karrooite (magnesium dititanate), external pressure of 5 GPa / GGA-PBEsol / volume per atom 11.0 Å^3/atom; vs measured: MgTi2O5 (Cmcm) at ambient pressure: volume = 11.37 Å³/atom (diffraction)